La2ScAlO6 (C2/m) | r2SCAN | calculated smallest direct gap: 4.578 eV
ordered AlSe0.5S0.5, 2D form, with the lattice vectors of Ga2SeS | PBEsol | calculated smallest direct gap: 2.583 eV
Sn6SSe5 (Amm2) | HSE06 | calculated smallest direct gap: 0.508 eV
corundum-type gallia | AM05 | calculated smallest direct gap: 3.036 eV; vs experimental value: smallest direct gap = 5.32 eV (corundum)
sodium niobium oxide (NaNbO3) (R3c), +0.75% [0001] uniaxial strain | optB86b-vdW | calculated smallest direct gap: 2.885 eV; vs experimental value: unstrained NaNbO3 (Pbcm): smallest direct gap = 4.45 eV (295 K, spectroscopic ellipsometry)
TiSiC2 (P3m1) | PBE | calculated smallest direct gap: 1.364 eV
KY2AgO4 (C2/m), (010) in-plane biaxial strain of -2.4% | HSE06@PBE | calculated smallest direct gap: 4.239 eV
GeHf5N8 (R-3m) | r2SCAN | calculated smallest direct gap: 1.257 eV
stishovite (SiO2) (P42/mnm), at 6 GPa | revPBE | calculated smallest direct gap: 5.418 eV; vs experimental value: SiO2 (P42/mnm) at ambient pressure: optical gap = 8.75 eV (single crystal, 290 K, optical absorption threshold)
LaSc3O6 (P3m1), with the lattice vectors of LaY3O6 | HSE06 | calculated smallest direct gap: 4.580 eV
SiGe (P-6m2), -0.8% biaxial strain in the (0001) plane | GW (G0W0@PBE) | calculated smallest direct gap: 1.258 eV
rhombohedral germanium monotelluride | GW (G0W0@PBEsol) | calculated smallest direct gap: 0.508 eV
Bi3AsSe3Te3, sheet | r2SCAN | calculated smallest direct gap: 1.193 eV
rock salt strontium sulphide (Fm-3m) | LDA | calculated smallest direct gap: 2.784 eV; vs experimental value: smallest direct gap = 4.83 eV (NaCl type, single crystal, 2 K, direct gap at X point)
TiGeSi2O8 (Immm) | PBEsol | calculated smallest direct gap: 1.585 eV
CsRbPb2Br6 (P4/mmm) | PBE+D3(BJ) | calculated smallest direct gap: 1.507 eV